How well do first-principles methods describe Tl2S (P-3m1)?

Volume
- calculated, a learned potential, on a structure that the potential relaxed and DFT didn't, by a learned potential, on a structure that it relaxed and DFT didn't: 29.04 Å³/atom
- measured: 28.71 Å³/atom (diffraction)